crystal  symmetry  case  theory  remark  result  expt.
AgCuCl2  P3m1  -  GGA-PBEsol  -  volumetric mass density 4.694 g/cm³; mean NN distance 2.332 Å; unit-cell parameter a 3.806 Å; unit cell dimension c 6.832 Å; average Cl-site bond length (4 nearest neighbors) 2.428 Å  -
GeSiCSn  Pmm2  at 15 GPa  GGA-PBEsol  -  unit-cell parameter a 3.035 Å; b 3.959 Å; unit cell dimension c 5.243 Å; volumetric mass density 6.099 g/cm³; mean NN distance 2.036 Å; minimum first-shell distance around C 1.833 Å  -
Al3PAs2  P3m1  -  DFT-LDA  -  elastic constant C13 40.02 GPa; elastic constant C33 156.8 GPa; elastic constant C44 39.54 GPa; Poisson's ratio νH in the Hill approximation 0.261; empirical Vickers hardness estimate 6.780 GPa; speed of sound (longitudinal, polycrystalline) 6.421 km/s  -
zinc-blende ZnS  F-43m  -  GW (G0W0 from PBE)  -  calculated electronic band gap 3.4 eV  band gap = 3.8 eV (zincblende, direct)
RuCu3  P-6m2  in the unit cell of NiCu3  WC  -  electronic density of states near the Fermi level (within about 0.2 eV) 0.702 states/eV per atom; average Fermi velocity 4.853 10⁵ m/s  -
RbClF2  R-3m  -  GGA-PBEsol  -  volumetric mass density 3.480 g/cm³; mean NN distance 2.113 Å; unit-cell parameter a 5.269 Å; unit cell dimension c 9.464 Å; average Rb-site bond length (2 nearest neighbors) 2.872 Å  -
AgCuCo  P3m1  -  PET-OMat-S (machine-learned potential)  not the ground state  minimum optical phonon frequency ω_min at the Γ point (imaginary modes negative) 73.45 cm^-1  -
Ti2CCl2  P-3m1  -  r2SCAN+rVV10  -  average volume per atom 15 A^3/atom  -
half-Heusler PdMnSb  F-43m  -  PET-OMat-S (machine-learned potential)  without LO-TO splitting  highest Γ-point phonon frequency 187 cm^-1  -
LiHfZr2  Pmm2  pressurized to 4.5 GPa  GGA-PBEsol  -  maximum distance from Hf to its first-shell neighbors 3.139 Å; volumetric change -5.526 %  -
TiSSe  -  sheet, +2.4% uniaxial strain in its plane, at right angles to a shortest lattice vector, other dimensions held  r²SCAN  -  E(ε) − E(0) 4.280 meV/atom; uniaxial membrane stress (negative in compression) 1.765 N/m  -
IrCo3GeSi3  R3  at 3 GPa  HSE  -  calculated electronic band gap 0.2 eV  -
Cs2TlLaCl6  Fm-3m  -  PET-MAD-S 1.6 (machine-learned potential)  without LO-TO splitting  highest Γ-point phonon frequency 272 cm^-1  -
Pt2Ni2GeSi3  Pm  +1.5% uniaxial deformation along [010], cell otherwise fixed  GGA-PBEsol  -  calculated electronic band gap 0.0 eV  -
Sr2HfTiO6  P4/m  -  MACE-MPA-0 (machine-learned potential)  -  formation energy per atom -3.4 eV/atom  -
ScAu2FeO4  C2/m  -1% (001) biaxial strain  GGA-PBE  -  largest local magnetic moment (spin contribution) 3.804 μ_B; E(ε) − E(0) 1.975 meV/atom; mean in-plane stress σ∥ (positive = tensile) -2.079 GPa  -
InGaAl8Sb10  Cm  -  GGA-PBE  -  volumetric mass density 4.362 g/cm³; mean NN distance 2.702 Å; unit-cell parameter a 23.02 Å; b 4.443 Å; unit cell dimension c 12.51 Å; lattice parameter β (conventional cell) 105.8 degrees  -
Zn3InAlO6  R3m  -  GGA-PBEsol  -  average volume per atom 11 A^3/atom  -
RuCo2Ni2Si10  I4mm  -2.25% (001) biaxial strain  LAK  -  calculated electronic band gap 0.0 eV  -
Sn4SSe3  Pm  -  PBE0  -  calculated lowest direct band-gap energy E_dir 1.903 eV  Sn4SSe3 (alloy, Pnma): band gap = 0.99 eV (77 K)
AgRu  P-6m2  -  AM05  -  magnetic moment per atom 0.0 μB per atom  -
HfZr3N4  C2/m  +1.2% axial strain in the [100] direction  r²SCAN  -  electronic density of states near the Fermi level (within about 0.4 eV) 0.309 states/eV per atom  -
face-centered cubic Ag  -  -  r²SCAN  -  average volume per atom 17 A^3/atom  volume = 16.87 Å³/atom (diffraction)
Bi2FeAlO6  R3  +3% biaxial strain in the (0001) plane  PBEsol0  not the ground state  largest local magnetic moment (spin contribution) 4.193 μ_B  -
HfS2  -  free-standing 2D crystal, -2% uniaxial strain along the shortest lattice vector  RPBE  -  electron affinity χ 5.0 eV  -
Cu6B2C3O3  Pmm2  -  MACE-MPA-0 (machine-learned potential)  -  average volume per atom 11 A^3/atom  -
SrTiO3  Amm2  on the lattice of BaTiO3  HSE  -  calculated lowest direct band-gap energy E_dir 4.710 eV  unstrained SrTiO3 (cubic perovskite): smallest direct gap = 3.75 eV (Γ-Γ)
WS2  P63/mmc  +1.5% (0001) biaxial strain  PBE+D3(BJ)  -  minimum optical phonon frequency ω_min at the Γ point (imaginary modes negative) 28.13 cm^-1; mean clamped-ion dielectric constant 11.81  unstrained WS2 (3R, R3m): electronic permittivity = 6.8 (along c, 77 K, derived from reflectance at 0.83 um, liquid-nitrogen temperature)
Pb4SeS3  P4/mmm  -  rev-vdW-DF2  -  formation energy per atom -0.6 eV/atom  -
LaLuN2  P4/mmm  -  MACE-MPA-0 (machine-learned potential)  without LO-TO splitting  highest Γ-point phonon frequency 362 cm^-1  -
HfZrO4  P-4m2  -  PW91  -  electron band mass 0.89 m_0  -
TaNb2VN4  R3m  at 1.5 GPa  GGA-PBE  -  unit-cell parameter a 3.080 Å; unit cell dimension c 30.02 Å; volumetric mass density 9.572 g/cm³; mean NN distance 2.156 Å; minimum first-shell distance around V 2.076 Å; maximum distance from V to its first-shell neighbors 2.153 Å  -